First-principles data

DFT (PBEsol) gives anti-K2NiF4-type K<sub>4</sub>OBr<sub>2</sub> a conduction-band effective mass of 0.38 m₀.
DFT (PBEsol) gives SrAl<sub>2</sub>SnO<sub>6</sub> (P4/mmm, No. 123) a cell volume per atom of 10.3 Å3/atom.
DFT (r2SCAN) gives Co<sub>2</sub>PdSiO<sub>4</sub> (Fmm2, No. 42) a largest atomic spin magnetic moment of 2.539 μ_B.
DFT (LDA) gives AuGa<sub>2</sub>PSe<sub>2</sub> (I-4m2, No. 119) a formation enthalpy of -0.29 eV/atom.
rVV10 predicts that VSn<sub>2</sub>PtSe<sub>8</sub> (P3m1, No. 156) (uniaxial strain ε = -0.8% along [0001]) has a near-Fermi-level density of states (DOS, window half-width ≈ 0.4 eV) of 0.384 states/eV per atom, a spin polarisation near the Fermi level of 56.58 % and a largest atomic spin magnetic moment of 1.537 μ_B.
SCAN gives magnesium orthogermanate (Mg<sub>2</sub>GeO<sub>4</sub>) (P-3m1, No. 164) a conduction-band effective mass of 0.39 m₀.
PET-OMat-S (machine-learned potential) predicts that Sc<sub>3</sub>CoIn<sub>3</sub>Ge<sub>2</sub> (P-62m, No. 189) has a formation enthalpy of -0.49 eV/atom.
SevenNet-0 (machine-learned potential) predicts that TiFe<sub>2</sub>Cd (P4/mmm, No. 123) (remark: doubtful: it relaxed to a cell whose proportions differ from the given one's by over 8%) has a C<sub>11</sub> of 115.4 GPa, a C<sub>12</sub> of 96.72 GPa, a C<sub>13</sub> of 82.13 GPa, a C<sub>33</sub> of 123.1 GPa and a C<sub>44</sub> of 44.40 GPa.
DD-RSH-CAM gives C2H2N6O4 (P21/c) (at 1.5 GPa) a calculated energy band gap of 7.07 eV.
LDA (VWN) gives MgHgCdS3 (P3m1) (on the lattice of MgHgZnS3) a calculated energy band gap of 0.73 eV.
WC gives CuGaSi<sub>2</sub>O<sub>6</sub> (R3, No. 146) ((0001) in-plane biaxial strain of +2%) a calculated E<sub>g</sub> (direct) of 0.464 eV.
DFT (PBEsol) predicts that Cd7O3Te4 (R3m) has a cell volume per atom of 25.3 Å3/atom.
DFT (LDA) gives Ti<sub>2</sub>GeN (P6<sub>3</sub>/mmc, No. 194) (remark: doubtful: it includes the strain energy of another functional's geometry) a formation enthalpy of -1.60 eV/atom.
hybrid DFT (HSE06) predicts that Mn<sub>3</sub>Pd<sub>4</sub> (C2/m, No. 12) (remark: not the ground state) has a calculated energy band gap of 0.00 eV.
vdW-DF-C09 gives K<sub>2</sub>CdTiO<sub>4</sub> (I-4, No. 82) (remark: doubtful: it includes the strain energy of another functional's geometry) a formation enthalpy of -2.32 eV/atom.
DFT (PBEsol) predicts that CdZn2HgSe4 (I-4) has a hole effective mass m<sub>h</sub>* harmonically averaged over directions of 0.103 m₀.
PET-MAD-S 1.6 (machine-learned potential) predicts that Ti<sub>3</sub>ZnIn<sub>2</sub> (P4/mmm, No. 123) has a cell volume per atom of 17.8 Å3/atom.
DFT (PBEsol) gives NpCu<sub>4</sub>Al<sub>8</sub> (I4/mmm, No. 139) ((001) plane strained biaxially by +4.5%, remaining dimensions unchanged) a spin polarisation near the Fermi level of 54.26 % and an average in-plane stress (tensile positive) of 9.910 GPa.
DFT (r2SCAN) predicts that Ca<sub>3</sub>GeO<sub>5</sub> (I4/mcm, No. 140) (remark: doubtful: two programs disagree under PBEsol) has a mean distance d<sub>avg</sub> of the 4 nearest atoms from the Ge site of 1.744 Å.
DFT (r2SCAN) gives Rh<sub>4</sub>CuAl<sub>3</sub> (R-3m, No. 166) a cell length a of 4.193 Å, a cell length c of 20.59 Å, a density of 8.838 g/cm3 and a mean nearest-neighbor separation of 2.547 Å.
OFR2 gives Pd<sub>5</sub>Cu<sub>2</sub>Sb (I4/mmm, No. 139) a near-Fermi-level density of states (DOS, window half-width ≈ 0.2 eV) of 0.450 states/eV per atom.
DFT (PBEsol) predicts that Rb2LiGaF6 (Fm-3m) has a cell volume per atom of 13.5 Å3/atom. As measured, Rb2LiGaF6 (R-3m) has a volume of 14.17 Å³/atom (diffraction).
rSCAN predicts that MgS<sub>2</sub> (Pa-3, No. 205) has a calculated energy band gap of 2.77 eV.
rev-vdW-DF2 predicts that Ge4SSe3 (Pm) (+2% uniaxial strain along [010], other dimensions held) has a calculated energy band gap of 0.93 eV. Measurements on GeS0.25Se0.75 (alloy, Pnma) find a band gap of 1.27 eV (nanostructure, diffuse reflectance).